DFT results

We ran r2SCAN on MnMg2In [Fm-3m] and found that its compression modulus is 49 GPa.
When Co2Ni9Pt [P4/mmm] is calculated with EAM (force field), the compression modulus is 190 GPa.
We ran PET-MAD-S 1.6 (machine-learned potential) on SiTeZn3 [Pmmm] (remark: doubtful: it relaxed to a cell whose proportions differ from the given one's by over 8%) and found that its compression modulus is 47 GPa.
We ran PET-MAD-S 1.6 (machine-learned potential) on Si4Ti3V [Pm] and found that its compression modulus is 148 GPa.
We ran MACE-MPA-0 (machine-learned potential) on AlB2NP2 [P3m1] (remark: doubtful: it relaxed to a cell whose proportions differ from the given one's by over 8%) and found that its compression modulus is 152 GPa.
We ran PBE on FeCo3 [Pm-3m] and found that its compression modulus is 203 GPa.
When gamma′-Ni3Ti is calculated with r²SCAN+rVV10, the compression modulus is 218 GPa.
We ran optB88-vdW on AlN3ScY [P3m1] and found that its compression modulus is 190 GPa.
When Pb3STe2 [P-3m1] is calculated with WC, the compression modulus is 50 GPa.
We ran PET-OMAD-S (machine-learned potential) on rock-salt CTa [Fm-3m] and found that its compression modulus is 307 GPa. In the lab, it shows a bulk modulus of 283 GPa (rock salt, single crystal, from measured single-crystal elastic constants).
We ran MACE-MPA-0 (machine-learned potential) on Co2Fe3Ni [Cmmm] and found that its compression modulus is 193 GPa.
We ran PBE on rock-salt TiC [Fm-3m] and found that its compression modulus is 258 GPa. Experiment gives it a bulk modulus of 242.2 GPa (NaCl structure, from elastic constants).
When C3NTi4 [Pm-3m] is calculated with PBEsol, the compression modulus is 278 GPa.
We ran MACE-MPA-0 (machine-learned potential) on NaZnP [P4/nmm] and found that its compression modulus is 46 GPa.
When N3Nb2Ti [I4/mmm] is calculated with PET-OMat-S (machine-learned potential), the compression modulus is 281 GPa.
We ran PBE on InN and found that its compression modulus is 120 GPa. In the lab, it shows a bulk modulus of 126 GPa (powder).